At the hybrid DFT (HSE06) level, Y4VP2Se in P2/m shows a formation energy of -1.26 eV/atom. According to DFT (LDA), Ni4AlGe3 in Im-3m has a formation energy of -0.27 eV/atom. At the vdW-DF2 level, Mg3Rh2Cu in P4/mmm shows a lowest optical phonon at the zone centre (negative if imaginary) of 88.88 cm⁻¹. According to hybrid DFT (HSE06), ceria (CeO2) (+1.6% uniaxial strain along [110]) has a computed band gap of 3.47 eV. Experiment gives unstrained CeO2 (fluorite, Fm-3m) a band gap of 3.25 eV (powder, diffuse reflectance). According to DFT (PBEsol), Ta2Al3Co3 in C222 (remark: doubtful: the cell and its end members may not have kept one structure) has an energy of mixing from TaAl3 and TaCo3 in the I4/mmm structure of 101.3 meV/atom. According to mBEEF, RuCoNi2Si8 in P4/mmm has a density of states within about 0.4 eV of the Fermi level of 0.294 states/eV per atom. At the MACE-MPA-0+D3(BJ) (machine-learned potential) level, ZrCl3Br in Pmn21 (on the lattice of SnCl3Br) shows a lowest optical phonon at the zone centre (negative if imaginary) of 32.43 cm⁻¹. According to GFN1-xTB (tight binding), AlB4N3P2 in R3m (-1% biaxial strain in the (0001) plane) has an energy relative to the unstrained cell of 2.582 meV/atom and a mean in-plane stress, positive in tension of -4.434 GPa.